According to r²SCAN, cubic Ga1 Ni1 Rh1 Zn1 [F4̄3m] has a volume of 12.6 Å³/atom.

As measured, PrNi5 (P6/mmm) has a volume of 14.17 Å³/atom (diffraction). According to r²SCAN, PrNi5 [P6/mmm] has a volume of 13.9 Å³/atom.

Measurements on C2H8BrN (C2/c) find a volume of 10.53 Å³/atom (diffraction). According to r2SCAN+rVV10, monoclinic C₂H₈BrN [C2/c] has a volume of 10.1 Å³/atom.

At the r²SCAN level, monoclinic F7 K2 Pu1 [C2/c] shows a volume of 14.9 Å³/atom.

According to r²SCAN, rhombohedral In1 La2 Rh3 [R3̄m] has a volume of 20.5 Å³/atom.

According to r2SCAN+rVV10, monoclinic As4 Sr2 Y1 Zr1 [P2/m] has a volume of 26.1 Å³/atom.

At the r²SCAN level, OsBe3 [I4/mmm] shows a volume of 9.5 Å³/atom.

According to r2SCAN+U+rVV10, rhombohedral Cl6 Mn1 Na2 Tl1 [R3] has a volume of 25.2 Å³/atom.